Within RPBE, orthorhombic Cu2 Ni1 (space group Immm, no. 71) (remark: +0.12 eV on another face) is found to have an OH adsorption energy (RPBE) of 0.33 eV.
Within r2SCAN+rVV10, K4Na14Ba9O18 (space group C2/m) is found to have a total magnetic moment per atom of 0.0 Bohr magnetons per atom.
SeO2 (space group I4/m) was studied in r2SCAN+rVV10, where its volume per atom equals 21 A^3/atom. As measured, SeO2 (P42/mbc) has a volume of 14.58 Å³/atom (139 K, diffraction).
Within r2SCAN+rVV10, orthorhombic Al1 F6 Rb1 Zn1 (space group Pnma, no. 62) is found to have a formation energy of -3.4 eV atom⁻¹.